Simulation summary

compound  symmetry  functional  V/N [A^3/atom]  expt.
Ti6Ni2N  C2/m, no. 12  r2SCAN  14.0  -
Rb4CeNp3S8  R-3m, no. 166  r2SCAN+rVV10  28.9  -
C16H12ClFO2S  P-1, no. 2  r2SCAN+rVV10  9.9  -
C12H17ClN4O  P-1, no. 2  r2SCAN+rVV10  8.8  -
C13H14F2N6O2  P-1, no. 2  r2SCAN+rVV10  9.4  -
C2H6ClN3OS  P21/c  r2SCAN+rVV10  10.6  volume 10.94 Å³/atom (120 K, diffraction)
ScNi5P  P4/mmm, no. 123  r2SCAN  12.0  -
Tl4SrBr6  R-3c  r2SCAN+rVV10  34.6  -
NaCuIn2Te4  I-4  r2SCAN+rVV10  33.4  -
MoFe4  I4/mmm, no. 139  r2SCAN  12.4  -
Sr8PtN4  R-3m, no. 166  r2SCAN+rVV10  27.4  -
CaPb2P2  P6_3/mmc, no. 194  r2SCAN+rVV10  29.6  -
K2PaWO6  Fm-3m, no. 225  r2SCAN  14.3  -
SrCaAl  C2/m, no. 12  r2SCAN  38.3  -
Cs10O3Br4  I4/mmm  r2SCAN+rVV10  38.5  -
TbCoSi  P4/nmm  r2SCAN  17.6  -
CaCdCoF6  P-31c, no. 163  r2SCAN+U  13.8  -
RbAgH2Br4  I222  r2SCAN+rVV10  26.6  -
Nb4Rh5Ga  Pmmm, no. 47  r2SCAN  15.3  -
Au3Al2  Pnma, no. 62  r2SCAN  17.7  -
Ca3HfZr2N6  C2/m, no. 12  r2SCAN  13.2  -
KH2SeI  Pmma, no. 51  r2SCAN+rVV10  30.7  -
LaFeSi2  Cmcm, no. 63  r2SCAN  18.6  -
KHf4CN4  R-3m  r2SCAN  13.1  -